{"formula": "FeMn2Ni", "sg": "P4/mmm", "xc": "MACE-MPA-0 (machine-learned potential)", "c44 [GPa]": 142.2, "isotropic Poisson ratio (VRH)": 0.166, "longitudinal sound velocity v_l (polycrystalline) [km s⁻¹]": 5.406, "v_t (polycrystal) [km s⁻¹]": 3.422, "elastic Debye temperature θ_D [K]": 498.6}
{"formula": "L12 TaCo3", "sg": "Pm-3m", "xc": "PW91", "c44 [GPa]": 175.9, "isotropic Poisson ratio (VRH)": 0.275, "longitudinal sound velocity v_l (polycrystalline) [km s⁻¹]": 5.907, "v_t (polycrystal) [km s⁻¹]": 3.292, "elastic Debye temperature θ_D [K]": 477.2}
{"formula": "Zn4SSeTe2", "sg": "R3m", "xc": "MACE-MPA-0 (machine-learned potential)", "c44 [GPa]": 17.97, "isotropic Poisson ratio (VRH)": 0.308, "longitudinal sound velocity v_l (polycrystalline) [km s⁻¹]": 3.853, "v_t (polycrystal) [km s⁻¹]": 2.030, "elastic Debye temperature θ_D [K]": 228.3}
{"formula": "LiCaP", "sg": "P-62m", "xc": "PET-OMAD-S+D3(BJ) (machine-learned potential)", "c44 [GPa]": 58.39, "isotropic Poisson ratio (VRH)": 0.174, "longitudinal sound velocity v_l (polycrystalline) [km s⁻¹]": 7.019, "v_t (polycrystal) [km s⁻¹]": 4.409, "elastic Debye temperature θ_D [K]": 553.6}
{"formula": "Hg3Zn3S5Se", "sg": "P3m1", "xc": "MACE-MPA-0+D3(BJ) (machine-learned potential)", "c44 [GPa]": 14.39}
{"formula": "MgZn5O6", "sg": "P3m1", "xc": "rigid-ion Morse (force field)", "c44 [GPa]": 42.14, "isotropic Poisson ratio (VRH)": 0.381, "longitudinal sound velocity v_l (polycrystalline) [km s⁻¹]": 6.070, "v_t (polycrystal) [km s⁻¹]": 2.666, "elastic Debye temperature θ_D [K]": 394.7}
{"formula": "NbWAl10", "sg": "R-3", "xc": "PET-OMAD-S (machine-learned potential)", "c44 [GPa]": 103.9, "isotropic Poisson ratio (VRH)": 0.199, "longitudinal sound velocity v_l (polycrystalline) [km s⁻¹]": 6.962, "v_t (polycrystal) [km s⁻¹]": 4.266, "elastic Debye temperature θ_D [K]": 562.0}
{"formula": "Ca2CdZnS4", "sg": "P4/mmm", "xc": "SevenNet-l3i5 (machine-learned potential)", "c44 [GPa]": 26.50, "isotropic Poisson ratio (VRH)": 0.279, "longitudinal sound velocity v_l (polycrystalline) [km s⁻¹]": 5.304, "v_t (polycrystal) [km s⁻¹]": 2.938, "elastic Debye temperature θ_D [K]": 351.2}
{"formula": "Ti3NbC4", "sg": "R-3m", "xc": "MACE-MPA-0 (machine-learned potential)", "c44 [GPa]": 220.1, "isotropic Poisson ratio (VRH)": 0.216, "longitudinal sound velocity v_l (polycrystalline) [km s⁻¹]": 9.816, "v_t (polycrystal) [km s⁻¹]": 5.910, "elastic Debye temperature θ_D [K]": 889.2}
{"formula": "Li2NaAs", "sg": "Fm-3m", "xc": "DFT (PBEsol)", "c44 [GPa]": 38.69, "isotropic Poisson ratio (VRH)": 0.183, "longitudinal sound velocity v_l (polycrystalline) [km s⁻¹]": 5.285, "v_t (polycrystal) [km s⁻¹]": 3.292, "elastic Debye temperature θ_D [K]": 424.9}
{"formula": "K5Cl4I", "sg": "R-3m", "xc": "PET-OMat-S (machine-learned potential)", "c44 [GPa]": 11.08, "isotropic Poisson ratio (VRH)": 0.257, "longitudinal sound velocity v_l (polycrystalline) [km s⁻¹]": 3.412, "v_t (polycrystal) [km s⁻¹]": 1.950, "elastic Debye temperature θ_D [K]": 197.2}
{"formula": "Li2BiAsO6", "sg": "P4/m", "xc": "MACE-MPA-0 (machine-learned potential)", "c44 [GPa]": 39.91, "isotropic Poisson ratio (VRH)": 0.316, "longitudinal sound velocity v_l (polycrystalline) [km s⁻¹]": 5.715, "v_t (polycrystal) [km s⁻¹]": 2.967, "elastic Debye temperature θ_D [K]": 435.8}
{"formula": "TaIr3", "sg": "Pm-3m", "case": "on the lattice of ZrIr3", "xc": "DFT (PBE)", "c44 [GPa]": 217.4, "isotropic Poisson ratio (VRH)": 0.221, "longitudinal sound velocity v_l (polycrystalline) [km s⁻¹]": 5.058, "v_t (polycrystal) [km s⁻¹]": 3.028, "elastic Debye temperature θ_D [K]": 398.1}
{"formula": "Ge (germanium)", "sg": "I4/mmm", "xc": "DFT-LDA", "c44 [GPa]": 40.45, "isotropic Poisson ratio (VRH)": 0.265, "hardness (Vickers, empirical estimate) [GPa]": 5.637, "longitudinal sound velocity v_l (polycrystalline) [km s⁻¹]": 4.785, "v_t (polycrystal) [km s⁻¹]": 2.704, "elastic Debye temperature θ_D [K]": 312.1, "measured": "Ge (Fd-3m): Poisson's ratio = 0.278 (close to -s12/s11, cube-axis value), microindentation hardness = 7.644 GPa; Ge (cubic, Fd-3m): longitudinal speed of sound = 5.295 km/s (0 K), transverse speed of sound = 3.2 km/s; Ge (diamond type, Fd-3m): Debye temperature = 360 K"}
{"formula": "GaAlO3", "sg": "R32", "case": "on the lattice of InAlO3", "xc": "MACE-MPA-0 (machine-learned potential)", "c44 [GPa]": 40.85, "isotropic Poisson ratio (VRH)": 0.271, "longitudinal sound velocity v_l (polycrystalline) [km s⁻¹]": 6.411, "v_t (polycrystal) [km s⁻¹]": 3.593, "elastic Debye temperature θ_D [K]": 537.9}
{"formula": "Fe3Co6GeSi2", "sg": "P-3m1", "xc": "MACE-MPA-0 (machine-learned potential)", "c44 [GPa]": 68.57}
{"formula": "Mg6CdSn", "sg": "P4/mmm", "xc": "SevenNet-0 (machine-learned potential)", "c44 [GPa]": 4.87, "isotropic Poisson ratio (VRH)": 0.418, "longitudinal sound velocity v_l (polycrystalline) [km s⁻¹]": 3.712, "v_t (polycrystal) [km s⁻¹]": 1.396, "elastic Debye temperature θ_D [K]": 167.2}
{"formula": "In5P3As2", "sg": "R3m", "xc": "PET-OMat-S (machine-learned potential)", "c44 [GPa]": 25.33}
{"formula": "TiSiO4 (titanium orthosilicate)", "sg": "P-421m", "case": "at the lattice parameters of GeSiO4", "xc": "MACE-MPA-0 (machine-learned potential)", "c44 [GPa]": 170.0}
{"formula": "Al5P2As3", "sg": "R3m", "xc": "GFN1-xTB (tight binding)", "c44 [GPa]": 27.45, "isotropic Poisson ratio (VRH)": 0.297, "hardness (Vickers, empirical estimate) [GPa]": 4.829, "longitudinal sound velocity v_l (polycrystalline) [km s⁻¹]": 5.834, "v_t (polycrystal) [km s⁻¹]": 3.133, "elastic Debye temperature θ_D [K]": 374.6}
{"formula": "Mn3Fe3Sn2N2", "sg": "P-4m2", "xc": "PET-OMat-S (machine-learned potential)", "c44 [GPa]": 43.33}
{"formula": "lithium niobate-type magnesium titanate", "xc": "MACE-MPA-0 (machine-learned potential)", "c44 [GPa]": 63.31, "isotropic Poisson ratio (VRH)": 0.290, "longitudinal sound velocity v_l (polycrystalline) [km s⁻¹]": 8.244, "v_t (polycrystal) [km s⁻¹]": 4.483, "elastic Debye temperature θ_D [K]": 677.9, "measured": "MgTiO3 (R-3): Debye temperature = 687 K (from elastic constants, from the density and sound velocities measured by Liebermann); MgTiO3 (ilmenite structure, R-3): longitudinal speed of sound = 8.38 km/s (polycrystal), transverse speed of sound = 4.49 km/s (polycrystal)"}
{"formula": "Zn3SeTe2", "sg": "I-4m2", "xc": "Stillinger-Weber (force field)", "c44 [GPa]": 31.36, "isotropic Poisson ratio (VRH)": 0.320, "longitudinal sound velocity v_l (polycrystalline) [km s⁻¹]": 4.310, "v_t (polycrystal) [km s⁻¹]": 2.216, "elastic Debye temperature θ_D [K]": 247.9}
{"formula": "Si5C4Ge", "sg": "I-4m2", "xc": "MACE-MPA-0 (machine-learned potential)", "c44 [GPa]": 87.70, "isotropic Poisson ratio (VRH)": 0.281, "hardness (Vickers, empirical estimate) [GPa]": 13.16, "longitudinal sound velocity v_l (polycrystalline) [km s⁻¹]": 8.965, "v_t (polycrystal) [km s⁻¹]": 4.945, "elastic Debye temperature θ_D [K]": 713.4}
{"formula": "Co3PtSi4", "sg": "R3", "xc": "GFN1-xTB (tight binding)", "c44 [GPa]": 57.68}
{"formula": "Ta2NbCN2", "sg": "P-6m2", "xc": "PET-OMat-S (machine-learned potential)", "c44 [GPa]": 170.8, "isotropic Poisson ratio (VRH)": 0.241, "longitudinal sound velocity v_l (polycrystalline) [km s⁻¹]": 6.838, "v_t (polycrystal) [km s⁻¹]": 3.994, "elastic Debye temperature θ_D [K]": 589.5}
{"formula": "Hf2Sn3O10", "sg": "R-3m", "xc": "SevenNet-l3i5 (machine-learned potential)", "c44 [GPa]": 133.2, "isotropic Poisson ratio (VRH)": 0.342, "longitudinal sound velocity v_l (polycrystalline) [km s⁻¹]": 5.209, "v_t (polycrystal) [km s⁻¹]": 2.554, "elastic Debye temperature θ_D [K]": 381.0}
{"formula": "BaSr2Ti3O9", "sg": "P-3m1", "xc": "SevenNet-0 (machine-learned potential)", "c44 [GPa]": 95.92, "isotropic Poisson ratio (VRH)": 0.250, "longitudinal sound velocity v_l (polycrystalline) [km s⁻¹]": 7.465, "v_t (polycrystal) [km s⁻¹]": 4.308, "elastic Debye temperature θ_D [K]": 612.5}
{"formula": "NiAg", "sg": "R-3m", "xc": "SevenNet-l3i5 (machine-learned potential)", "c44 [GPa]": 38.83, "isotropic Poisson ratio (VRH)": 0.351, "longitudinal sound velocity v_l (polycrystalline) [km s⁻¹]": 4.505, "v_t (polycrystal) [km s⁻¹]": 2.156, "elastic Debye temperature θ_D [K]": 294.8}
{"formula": "SnSi4C5", "sg": "I-4m2", "xc": "MACE-MPA-0 (machine-learned potential)", "c44 [GPa]": 157.5, "isotropic Poisson ratio (VRH)": 0.240, "hardness (Vickers, empirical estimate) [GPa]": 18.54, "longitudinal sound velocity v_l (polycrystalline) [km s⁻¹]": 9.263, "v_t (polycrystal) [km s⁻¹]": 5.418, "elastic Debye temperature θ_D [K]": 791.2}
{"formula": "AgAuAl", "sg": "R3m", "xc": "EAM (force field)", "remark": "doubtful: it relaxed to a cell whose proportions differ from the given one's by over 8%", "c44 [GPa]": 19.09, "isotropic Poisson ratio (VRH)": 0.390, "longitudinal sound velocity v_l (polycrystalline) [km s⁻¹]": 3.771, "v_t (polycrystal) [km s⁻¹]": 1.600, "elastic Debye temperature θ_D [K]": 209.7}
{"formula": "Mn3Ni", "sg": "Pm-3m", "xc": "DFT (PBEsol)", "remark": "doubtful", "c44 [GPa]": 216.3, "isotropic Poisson ratio (VRH)": 0.274, "longitudinal sound velocity v_l (polycrystalline) [km s⁻¹]": 7.491, "v_t (polycrystal) [km s⁻¹]": 4.178, "elastic Debye temperature θ_D [K]": 637.4}